{"compound": "wurtzite ZnS", "space_group": "P63mc", "system": "neutral Li interstitial, 36-atom cell, S-rich", "method": "r2SCAN+D3(BJ)-ATM", "formation energy [eV]": 1.40}
{"compound": "alpha-cristobalite gallium phosphate (110)", "system": "thickness t = 14.5 Å", "method": "HSE06@PBE", "theoretical minimum direct band gap [eV]": 6.420, "expt.": "bulk GaPO4 (P3121): band gap 7.1 eV"}
{"compound": "alpha-lithium nitride (11-20)", "system": "thickness t = 12.6 Å", "method": "HSE06@PBE", "electron affinity (EA) [eV]": 2.74}
{"compound": "Ag3In2BiO6", "space_group": "C2/m, monoclinic", "system": "neutral missing O atom (site 2 of 2), 36-atom host supercell", "method": "PBEsol", "mean radial displacement of the defect's first coordination shell (positive outward) [Å]": -0.214, "maximum host-atom displacement [Å]": 0.587}
{"compound": "RuIr2NiAl4 (10-10)", "space_group": "R-3m, rhombohedral", "system": "thickness t = 6.0 Å", "method": "PBE", "E_vac − EF [eV]": 4.60}
{"compound": "ordered Hf0.5Ti0.5Si", "space_group": "Pmn21, orthorhombic", "method": "PBEsol", "near-Fermi-level density of states (DOS, window half-width ≈ 0.2 eV) [states/eV per atom]": 0.267}
{"compound": "ordered Ga0.5Al0.5 (010)", "space_group": "Cm, monoclinic", "system": "thickness t = 8.9 Å", "method": "PBE", "near-Fermi-level density of states (DOS, window half-width ≈ 0.2 eV) [states/eV per atom]": 0.458}
{"compound": "Fe3Co3PdPt2Ni3", "space_group": "Pm, monoclinic", "method": "WC", "net spin moment [μB/atom]": 1.31}
{"compound": "NaPb", "space_group": "P4/mmm", "system": "(110) surface, 9.5 Å film", "method": "PBEsol", "surface energy [J/m2]": 0.36}
{"compound": "tetragonal rutile vanadium dioxide", "method": "LDA", "near-Fermi-level density of states (DOS, window half-width ≈ 0.2 eV) [states/eV per atom]": 0.536, "DOS spin polarization near EF [%]": 86.64, "largest on-site spin moment [Bohr magnetons]": 1.124}
{"compound": "CrN (chromium nitride)", "space_group": "I4/mmm, tetragonal", "method": "LDA", "near-Fermi-level density of states (DOS, window half-width ≈ 0.4 eV) [states/eV per atom]": 0.797, "largest on-site spin moment [Bohr magnetons]": 1.541, "expt.": "CrN (orthorhombic antiferromagnetic, Pnma): ordered moment 2.36 μB (for Cr, neutron diffraction)"}
{"compound": "NaAlSSe (11-20)", "space_group": "R3m, rhombohedral", "system": "thickness t = 5.4 Å", "method": "LDA", "ionization potential [eV]": 4.76}